{"formula": "orthorhombic TiNi2CuAl2", "sg": "Amm2", "case": "neutral antisite Cu on the Ti sublattice (Cu_Ti), periodic cell with 24 atoms", "xc": "r2SCAN+rVV10", "electronic DOS in a window of about ±0.4 eV centered on the Fermi energy [states/eV per atom]": 0.568}
{"formula": "Ni3Fe", "sg": "P4/nmm", "expt.": "Ni3Fe (Pm-3m): volume 11.14 Å³/atom (diffraction)", "xc": "r2SCAN meta-GGA", "cell volume per atom [Å3/atom]": 10.8}
{"formula": "monoclinic Ni2Se3S", "sg": "C2/m", "case": "free-standing 2D crystal, 1L", "xc": "rVV10", "formation energy from the elements [eV atom⁻¹]": -0.15}
{"formula": "trigonal Hf3Ta2NbC6", "sg": "P3m1", "case": "Sc-for-Ta substitution (Sc_Ta) (site 1 of 2), on 1 of 6 sublattice sites", "xc": "r2SCAN meta-GGA", "energy of substitution [eV]": -0.65}
{"formula": "SnPt3S8", "sg": "P2/m", "case": "sheet, 1 layer", "xc": "HSE06+D3", "computed minimum direct energy gap [eV]": 2.491}
{"formula": "FeAl2", "sg": "Fd-3m", "case": "neutral Al vacancy (12-fold site), 24-atom cell", "xc": "r2SCAN meta-GGA", "average outward displacement of the defect's nearest neighbors [Å]": -0.072, "maximum host-atom displacement [Å]": 0.162}
{"formula": "monoclinic Sn3PtS8", "sg": "P2/m", "case": "free-standing 2D crystal, 1L", "xc": "HSE06+D3", "nearest-neighbor distance averaged over all atoms [Å]": 2.478, "z_max − z_min of the atomic positions [Å]": 2.947, "lattice parameter a [Å]": 3.615, "lattice constant b [Å]": 12.47}
{"formula": "monoclinic BaSbAsP", "sg": "C2", "xc": "RPA@r2SCAN", "mixing enthalpy with respect to C2/m BaSbAs2 and C2/m BaSbP2 [meV per atom]": 8.201}